DFT results

hybrid DFT (HSE06) predicts that a neutral Ag interstitial in RbAgO2 (Pmmm) (32-atom cell) has a computed largest eigenvalue gap in the neighborhood of the Fermi level of 1.275 eV, a computed gap between the highest occupied and lowest unoccupied levels of 0.000 eV, a cell spin magnetic moment of 0.994 Bohr magnetons and a max. atomic spin moment m_s of 0.105 Bohr magnetons.
hybrid DFT (HSE06) gives n = 2 Ruddlesden–Popper Sr3Ti2O7 a computed largest eigenvalue gap in the neighborhood of the Fermi level of 3.431 eV and a computed gap between the highest occupied and lowest unoccupied levels of 3.431 eV. Experiment gives Sr3Ti2O7 (I4/mmm) a band gap of 3.44 eV (powder, 295 K, diffuse reflectance).
mBJ gives Ge substituting for Sb (next to 2 Al and 2 Ga) in GaAl4P2Sb3 (Cm) (1 in 9) a computed largest eigenvalue gap in the neighborhood of the Fermi level of 1.337 eV and a computed gap between the highest occupied and lowest unoccupied levels of 0.000 eV.
r2SCAN+D3(BJ)-ATM gives neutral interstitial hydrogen in La2Y3LuO9 (P3m1) (45-atom cell) a computed largest eigenvalue gap in the neighborhood of the Fermi level of 3.526 eV and a computed gap between the highest occupied and lowest unoccupied levels of 0.618 eV.
hybrid DFT (HSE06) gives a substitutional gallium impurity at the indium site (site 1 of 7) in In7P4As3 (R3m) (1 in 21) a computed largest eigenvalue gap in the neighborhood of the Fermi level of 0.881 eV and a computed gap between the highest occupied and lowest unoccupied levels of 0.881 eV.
DD-PBE0 gives a substitutional boron impurity at the silicon site in Zn3Si3WO12 (R3) (1 in 6) a computed largest eigenvalue gap in the neighborhood of the Fermi level of 5.099 eV, a computed gap between the highest occupied and lowest unoccupied levels of 5.099 eV, a cell spin magnetic moment of 1 Bohr magnetons and a max. atomic spin moment m_s of 0.609 Bohr magnetons.
DSH gives a substitutional sulfur impurity at the selenium site (next to 5 Ba and 1 Ca) in ordered Ba0.75Ca0.25Se (Cmmm) (1 in 16) a computed largest eigenvalue gap in the neighborhood of the Fermi level of 3.413 eV and a computed gap between the highest occupied and lowest unoccupied levels of 3.413 eV.
hybrid DFT (HSE06) gives a substitutional bismuth impurity at the phosphorus site in K2AuP (Cmcm) (1 in 8) a computed largest eigenvalue gap in the neighborhood of the Fermi level of 1.514 eV and a computed gap between the highest occupied and lowest unoccupied levels of 1.514 eV.
DFT (r2SCAN) predicts that calcite-type NiCO3 (remark: not the ground state) has a computed largest eigenvalue gap in the neighborhood of the Fermi level of 2.423 eV and a computed gap between the highest occupied and lowest unoccupied levels of 2.423 eV.
DFT (PBEsol) gives a substitutional zirconium impurity at the cadmium site in CdTe (1 in 16) (remark: doubtful: the moment doesn't fit the electron count, so bands are partly filled on this k-mesh) a computed largest eigenvalue gap in the neighborhood of the Fermi level of 0.771 eV and a computed gap between the highest occupied and lowest unoccupied levels of 0.000 eV. Measurements on undoped CdTe (zinc blende, F-43m) find a band gap of 1.5 eV.
vdW-DF2 gives Sn substituting for Ga (site 1 of 2) in Ga2AlN3 (P31m) (1 in 12) a computed largest eigenvalue gap in the neighborhood of the Fermi level of 2.377 eV and a computed gap between the highest occupied and lowest unoccupied levels of 0.000 eV. In the lab, Ga2AlN3 (alloy, P63mc) shows a band gap of 4.09 eV (film, photoluminescence peak).
hybrid DFT (HSE06) gives neutral interstitial thallium in TlGe3SbTe5 (Cm) (30-atom cell) a computed largest eigenvalue gap in the neighborhood of the Fermi level of 0.250 eV and a computed gap between the highest occupied and lowest unoccupied levels of 0.000 eV.
hybrid DFT (HSE06) gives a neutral vacant oxygen site (3-fold site) in CaBi2SnO6 (R3) (40-atom cell) a computed largest eigenvalue gap in the neighborhood of the Fermi level of 2.736 eV and a computed gap between the highest occupied and lowest unoccupied levels of 2.736 eV.
hybrid DFT (HSE06) gives a 2D sheet of ordered HfS1.5Te0.5 a computed largest eigenvalue gap in the neighborhood of the Fermi level of 0.622 eV and a computed gap between the highest occupied and lowest unoccupied levels of 0.622 eV.
DFT (LDA) predicts that Bi substituting for Sn in Ca4Sn3GeN8 (R-3m) (1 in 6) has a computed largest eigenvalue gap in the neighborhood of the Fermi level of 0.513 eV and a computed gap between the highest occupied and lowest unoccupied levels of 0.000 eV.
HISS gives ordered Mg0.125Cd0.75Zn0.125Se (I-4m2) (remark: doubtful) a computed largest eigenvalue gap in the neighborhood of the Fermi level of 2.197 eV and a computed gap between the highest occupied and lowest unoccupied levels of 2.197 eV.
hybrid DFT (HSE06) predicts that ordered Cd0.125Zn0.875S0.75Se0.25 (P1) has a computed largest eigenvalue gap in the neighborhood of the Fermi level of 2.752 eV and a computed gap between the highest occupied and lowest unoccupied levels of 2.752 eV.
DFT (PBEsol) gives neutral antisite germanium on the tin sublattice in ordered HfSn0.5Ge0.5O4 (Pmmm) (48-atom cell) a computed largest eigenvalue gap in the neighborhood of the Fermi level of 1.518 eV and a computed gap between the highest occupied and lowest unoccupied levels of 1.518 eV.
DFT (r2SCAN) predicts that orthorhombic PbZrO3 has a computed largest eigenvalue gap in the neighborhood of the Fermi level of 3.267 eV and a computed gap between the highest occupied and lowest unoccupied levels of 3.267 eV.
TM gives ordered Cs2TlRhBr0.25Cl5.75 (P4mm) a computed largest eigenvalue gap in the neighborhood of the Fermi level of 1.701 eV and a computed gap between the highest occupied and lowest unoccupied levels of 1.701 eV.
DFT (PBEsol) predicts that a substitutional zinc impurity at the carbon site (2-fold site) in alpha-Mg2C3 (1 in 24) (remark: doubtful: the moment doesn't fit the electron count, so bands are partly filled on this k-mesh) has a computed largest eigenvalue gap in the neighborhood of the Fermi level of 1.241 eV and a computed gap between the highest occupied and lowest unoccupied levels of 0.000 eV.
r2SCAN+D3(BJ)-ATM gives TaCl3Br (Immm) a computed largest eigenvalue gap in the neighborhood of the Fermi level of 1.421 eV and a computed gap between the highest occupied and lowest unoccupied levels of 1.421 eV.
DFT (PBEsol) gives a substitutional cadmium impurity at the magnesium site in ordered Mg0.2Hg0.4Zn0.4Se (I-4m2) (1 in 5) a computed largest eigenvalue gap in the neighborhood of the Fermi level of 0.305 eV and a computed gap between the highest occupied and lowest unoccupied levels of 0.305 eV.
hybrid DFT (HSE06) gives orthorhombic ZnSiN2 a computed largest eigenvalue gap in the neighborhood of the Fermi level of 4.817 eV and a computed gap between the highest occupied and lowest unoccupied levels of 4.817 eV.
hybrid DFT (HSE06) predicts that a neutral Cl vacancy in LuH2O2Cl (P21/m) (24-atom cell) has a computed largest eigenvalue gap in the neighborhood of the Fermi level of 4.167 eV, a computed gap between the highest occupied and lowest unoccupied levels of 0.649 eV, a cell spin magnetic moment of 1 Bohr magnetons and a max. atomic spin moment m_s of 0.050 Bohr magnetons.
B3LYP predicts that a neutral Al vacancy in Ga2Al3BN6 (R3) (48-atom cell) has a computed largest eigenvalue gap in the neighborhood of the Fermi level of 2.379 eV, a computed gap between the highest occupied and lowest unoccupied levels of 1.816 eV, a cell spin magnetic moment of 3 Bohr magnetons and a max. atomic spin moment m_s of 0.571 Bohr magnetons.
DFT (PBEsol) predicts that a substitutional arsenic impurity at the silicon site (site 2 of 2) in 4H-SiC (1 in 16) has a computed largest eigenvalue gap in the neighborhood of the Fermi level of 1.961 eV and a computed gap between the highest occupied and lowest unoccupied levels of 0.000 eV. As measured, undoped SiC (4H, P63mc) has a band gap of 3.2 eV (scanning tunnelling spectroscopy).
SCAN+rVV10 predicts that neutral interstitial oxygen in FrYO2 (P63/mmc) (32-atom cell) has a computed largest eigenvalue gap in the neighborhood of the Fermi level of 2.142 eV and a computed gap between the highest occupied and lowest unoccupied levels of 0.867 eV.
hybrid DFT (HSE06) predicts that a substitutional chlorine impurity at the fluorine site (site 3 of 3) in CaVF5 (C2/c) (1 in 20) has a computed largest eigenvalue gap in the neighborhood of the Fermi level of 3.240 eV, a computed gap between the highest occupied and lowest unoccupied levels of 3.240 eV, a cell spin magnetic moment of 8 Bohr magnetons and a max. atomic spin moment m_s of 1.639 Bohr magnetons.
LC-ωPBE predicts that ordered Hf0.25Zr0.5Ti0.25Se2 (P3m1) has a computed largest eigenvalue gap in the neighborhood of the Fermi level of 4.923 eV and a computed gap between the highest occupied and lowest unoccupied levels of 4.923 eV.
hybrid DFT (HSE06) predicts that a substitutional silicon impurity at the phosphorus site in ordered In0.5Al0.5P0.5As0.5 (P-4m2) (1 in 8) has a computed largest eigenvalue gap in the neighborhood of the Fermi level of 1.493 eV and a computed gap between the highest occupied and lowest unoccupied levels of 0.000 eV.
HSE12 predicts that Be substituting for Se in Se (P3121) (3.7% Be) (remark: doubtful) has a computed largest eigenvalue gap in the neighborhood of the Fermi level of 1.583 eV and a computed gap between the highest occupied and lowest unoccupied levels of 1.583 eV. Experimentally, undoped Se (P3121) has a band gap of 1.79 eV.